Computed values

compound	space group	functional	remark	result	measured
intermetallic CaMg14Hf	P4/mmm	r²SCAN	metallic, and in good metals electrons carry most of the heat	B/G 2.42; vl 4.98 km/s; transverse wave speed cT 2.57 km/s; vm 2.88 km/s; ΘD 300 K; minimal lattice thermal conductivity (k_min) 0.69 W/(m·K)	-
intermetallic La2ScRh4Ga3	P-4m2	r²SCAN	-	ε1 at 633 nm 2.3; imaginary relative permittivity (2nk) at 633 nm 18	-
HoYNBr3	C2/m	r²SCAN+rVV10	-	me* 1.40 m_0	-
intermetallic Ba2Ag4AuZn3	P-4m2	r²SCAN	-	imaginary part of the interband dielectric function at 3 eV 3.9; imaginary part of the interband dielectric function at 5 eV 3.9	-
Ba2La2ZnW2O12	R-3	GW (G₀W₀@r²SCAN)	-	calculated Eg^dir 5.21 eV; quasi-particle pole strength at the valence band top 0.77; quasiparticle weight at the conduction band minimum 0.80; bandgap calculated with spin–orbit coupling (SOC) 5.15 eV; calculated direct band gap with SOC 5.15 eV	band gap = 3.75 eV (powder, diffuse reflectance)
Li2(NH3)8Te2	P-1	r²SCAN+rVV10	-	shortest N–H bond length 1.02 angstrom; shortest Li–N bond length 2.05 angstrom; dNN(Te–Te) 2.78 angstrom	-
yttrium gold zinc silicide (Y3Au2Zn2Si4)	Immm	r²SCAN	-	ratio of absorption cross-section to particle volume for a small sphere suspended in water at wavelengths of 400 to 700 nm 14 μm²/μm³; ratio of absorption cross-section to particle volume for a small sphere suspended in water at wavelengths of 700 to 1350 nm 6.9 μm²/μm³	-
rubidium holmium scandium sulfide (Rb3HoSc2S6)	C2/m	r²SCAN+rVV10	4f levels left out	energy above the convex hull 6 meV/atom; D_calc 3.92 g/cm3	-
intermetallic PdCu4Al2	I4/mmm	r²SCAN	-	ratio of absorption cross-section to particle volume for a small sphere suspended in water at wavelengths of 400 to 700 nm 29 μm²/μm³; ratio of absorption cross-section to particle volume for a small sphere suspended in water at wavelengths of 700 to 1350 nm 2.2 μm²/μm³	-
intermetallic Ag2Au3Ga2	C2/m	r²SCAN	-	N_4d(EF) of Ag in states/(eV·Ag atom) 0.049; N_5d(EF) of Au in states/(eV·Au atom) 0.076; N_4s(EF) of Ga in states/(eV·Ga atom) 0.11; N_4p(EF) of Ga in states/(eV·Ga atom) 0.33	-
rubidium potassium arsenide (RbK5As2)	P3m1	r²SCAN+rVV10	-	K0 15 GPa	-
intermetallic Ba2MgPd4In3	P-4m2	r²SCAN	-	D_calc 7.23 g/cm3	-
(HBr)(Br2)	P-1	r²SCAN+rVV10	-	m*_DOS (electrons) 2.5 m_0; Nc at room temperature 9.9e+19 cm⁻³; spacing of the two lowest CBs 0.01 eV; valence-band hole effective mass 1.6 m_0; hole DOS effective mass 5.1 m_0; NV (300 K) 2.9e+20 cm⁻³	-
intermetallic TiCu5	Cmmm	r²SCAN	-	(ρλ)_max (worst transport axis) 19.0 ×10⁻¹⁶ Ω m²	-
CaGeSe2	Pm	r²SCAN+rVV10 shifted to the HSE06 gap	-	calculated energy difference ΔE (absorption onset minus band gap) 0.01 eV; optical absorption edge at 10 μm⁻¹ (direct transitions only) 1.67 eV; absorption coefficient at 589 nm from direct transitions 18 per μm; photovoltaic efficiency limit of a 0.5 μm film from direct optical transitions 32.8 %	-
calcium gold antimonide (CaAu3Sb)	P2_1/c	r²SCAN	-	Sb quadrupolar coupling constant CQ (absolute value) 146 MHz; frequency of the uppermost Sb NQR line 39.0 MHz	-
Na3Ba3BiAs2	P-62m	r²SCAN+rVV10	-	elastic constant C11 55.3 GPa; elastic constant C12 15.4 GPa; elastic constant C13 19.5 GPa; elastic constant C33 70.1 GPa; elastic constant C44 26.7 GPa	-
PdAu2Sn4	R-3m	r²SCAN	-	elastic constant C11 108 GPa; elastic constant C12 76.5 GPa; elastic constant C13 67.8 GPa; elastic constant C33 121 GPa; elastic constant C44 13.9 GPa; elastic constant C14 -0.5 GPa	-
Sr2Pd2Al	C2/c	r²SCAN	-	mean Sr Bader volume 20.4 Å³; mean Pd Bader volume 31.1 Å³; mean Al Bader volume 19.2 Å³	-
intermetallic Sc2Pt3Al	R-3m	r²SCAN	-	enthalpy of formation -1.22 eV atom⁻¹	-
cadmium gallium aluminum sulfide (CdGaAlS4)	I-4	r²SCAN	-	m*_DOS (electrons) 0.26 m_0; Nc at room temperature 3.4e+18 cm⁻³; spacing of the two lowest CBs 1.04 eV; valence-band hole effective mass 2.4 m_0; hole DOS effective mass 14 m_0; NV (300 K) 1.3e+21 cm⁻³	-
Zr2Pt3Ga5	Cmc21	r²SCAN	-	volume 16.9 A^3/atom	-
CoAl4B2O10	P2_1/c	r²SCAN+U	-	NV (300 K) 5.5e+20 cm⁻³; energy separation to the next valence band of the same spin 0.00 eV; absolute energy difference between the majority- and minority-spin VBMs 0.27 eV	-
Zr4GaPN2	P-6m2	r²SCAN	-	volume 15.7 A^3/atom	-
Gd5As2O10Br	C2/m	r²SCAN	-	hole effective mass at 17° from the a axis 4.5 m_0; hole effective mass at 17 degrees from the direction perpendicular to the ab plane 8.1 m_0; m*h,b 13 m_0	-
C12H18BaN8O10	C2	r²SCAN with spin–orbit coupling	-	hole-band spin splitting 0.00 meV; CB spin splitting 0.00 meV	-
lithium peroxide	C2/m	r²SCAN	-	elastic constant C46 4.2 GPa	-
BaAg(SO4)2	C2/m	r²SCAN	-	elastic constant C46 5.1 GPa	-
C3H6BrLiN2	P2_1/c	r²SCAN+rVV10	-	2p orbital population per C atom (occupied states) 2.7; VBM-referenced center of mass of the occupied C 2p partial DOS -4.98 eV; 2p orbital population per N atom (occupied states) 3.3; VBM-referenced center of mass of the occupied N 2p partial DOS -3.79 eV; 1s orbital population per H atom (occupied states) 0.6; VBM-referenced center of mass of the occupied H 1s partial DOS -5.03 eV	-
barium gold tin arsenide (BaAuSn2As)	Cmcm	r²SCAN+rVV10	-	ratio of absorption cross-section to particle volume for a small sphere suspended in water at wavelengths of 400 to 700 nm 16 μm²/μm³; ratio of absorption cross-section to particle volume for a small sphere suspended in water at wavelengths of 700 to 1350 nm 5.5 μm²/μm³	-
intermetallic Nb5Pt3	Cmmm	r²SCAN	-	volume 16.8 A^3/atom	-
PdSeS	P3m1	r²SCAN+rVV10	-	reflectivity (450 nm) 67 %; reflectivity (550 nm) 66 %; reflectivity (633 nm) 62 %; reflectivity (650 nm) 62 %	-